DFT results

Ge2P2Te (space group P-3m1), sheet, 3 layers | LDA | work function 5.2 eV
orthorhombic TiSe (100) (space group Pnma), 6.4 Å slab | PBEsol | work function 4.7 eV
hexagonal W$_{3}$MoSe$_{8}$ (space group P$\bar{6}$m2), antimony replacing tungsten (SbW) (site 2 of 2), site fraction 1/9 | PBEsol (remark: doubtful: it includes the strain energy of another functional's geometry) | substitution energy 4.1 eV
InAl2P3 (space group P3m1) | PBEsol | lattice constant a 3.963 Å | lattice constant c 9.717 Å | density 3.288 g/cm³ | mean distance to the nearest neighbour 2.391 Å | shortest distance between two atoms 2.354 Å
trigonal Sn$_{2}$S$_{2}$SeTe (space group P3m1), arsenic replacing sulfur (AsS) (site 1 of 2), doped with 12.5% arsenic | revPBE+D3(BJ) | density of states within about 0.4 eV of the Fermi level 0.325 states/eV per atom
LiNbO3-type LiTaO$_{3}$, lead replacing lithium (PbLi), site fraction 1/8 | PBEsol (remark: doubtful) | net spin moment of the cell 0.136 μB | largest spin moment on one atom 0.030 μB
cubic MnPtAs (space group F$\bar{4}$3m) | PBEsol | density of states within about 0.2 eV of the Fermi level 0.271 states/eV per atom | mean Fermi velocity 6.292 10⁵ m/s | spin polarisation near the Fermi level 87.39 % | largest spin moment on one atom 3.689 μB
cubic GaAl$_{3}$N$_{4}$ (space group P$\bar{4}$3m), carbon replacing nitrogen (CN), site fraction 1/16 | LDA | net spin moment of the cell 1 μB | largest spin moment on one atom 0.161 μB
2H-SnS2 (space group P-3m1), sheet, 2 layers | PBE | calculated smallest direct gap 1.735 eV [measured: bulk SnS2 (CdI2 type (C6), P-3m1): smallest direct gap 2.88 eV (direct transition, optical absorption)]
E-phase TiNiSi | PET-OMat-S (machine-learned potential) | formation energy -0.8 eV/atom
orthorhombic AlNbO$_{4}$ (100) (space group Cmmm), 9.5 Å slab | r2SCAN (remark: doubtful: it includes the strain energy of another functional's geometry) | surface energy 2.5 J/m2
monoclinic In$_{3}$Al$_{2}$PAs$_{4}$ (space group Cm) | PBEsol | lattice constant a 7.203 Å | lattice constant b 4.158 Å | lattice constant c 17.17 Å
vacancy-ordered double perovskite Cs$_{2}$SnCl$_{6}$, barium replacing cesium (BaCs), site fraction 1/8 | PBE | calculated widest gap near the Fermi level 2.658 eV | calculated gap between filled and empty levels 0.000 eV [measured: undoped Cs2SnCl6 (Fm-3m): optical gap 4.39 eV (powder, UV-vis absorption edge)]
NaLiSe (space group F-43m), (110) surface, 4.6 Å film | HSE06@PBE (remark: doubtful: the cells may differ in a second way, such as a distortion that only some of them made, so their differences needn't come from the stated change) | calculated smallest direct gap 3.239 eV
gamma-NaFeO$_{2}$, manganese replacing iron (MnFe), site fraction 1/8 | PBEsol | net spin moment of the cell 1 μB | largest spin moment on one atom 3.452 μB
monoclinic Sc$_{2}$B$_{2}$S$_{5}$O (space group C2) | MACE-MPA-0 (machine-learned potential) | shear modulus (Hill average) 27.65 GPa | Young's modulus (Hill average) 73.08 GPa | highest zone-centre vibration of the computed cell 1076 cm⁻¹ | energy of mixing from ScBO3 and ScBS3 in the R-3c structure 53.73 meV/atom | Poisson's ratio (Hill average) 0.322 | longitudinal speed of sound in a polycrystal 6.151 km/s
rhombohedral Sb$_{2}$Se$_{3}$, sheet, N = 2 layers | PBE+D3(BJ) | mean distance to the nearest neighbour 2.829 Å | height between the outermost atoms 16.28 Å | mean spacing of the layers 9.412 Å
zinc-blende GaSb (110), 6.6 Å slab | PBE | electron affinity 4.5 eV [measured: electron affinity 4.06 eV (single crystal, (110) face, photoelectric threshold minus gap)]
cubic Fe$_{7}$Co (space group Im$\bar{3}$m), ruthenium replacing cobalt (RuCo), site fraction 1/4 | TPSS | density of states within about 0.4 eV of the Fermi level 0.806 states/eV per atom | spin polarisation near the Fermi level 23.76 % | net spin moment of the cell 70.38 μB | largest spin moment on one atom 2.364 μB
MoSe2, V substituting for Mo in a sheet, 14.3% V | PBEsol | work function 5.4 eV
trigonal TaWSe$_{4}$ (space group P$\bar{3}$m1) | r²SCAN+D3(BJ) | density of states within about 0.4 eV of the Fermi level 0.341 states/eV per atom
trigonal Ga$_{3}$NAs$_{2}$ (space group P3m1), germanium replacing arsenic (GeAs) (site 1 of 2), site fraction 1/8 | LDA | lattice constant a 3.693 Å | lattice constant c 9.253 Å | mean distance from the doped site to its 4 nearest neighbours 2.352 Å | change in volume per atom -0.233 %
trigonal SnGeSi (11$\bar{2}$0) (space group P3m1), hydrogen-terminated film, 4.2 Å thick | PET-OMat-S (machine-learned potential) | surface energy relative to the bulk and H2 molecules 0.182 J/m²
Ti$_{2}$InN MAX phase | r2SCAN | density of states within about 0.4 eV of the Fermi level 0.503 states/eV per atom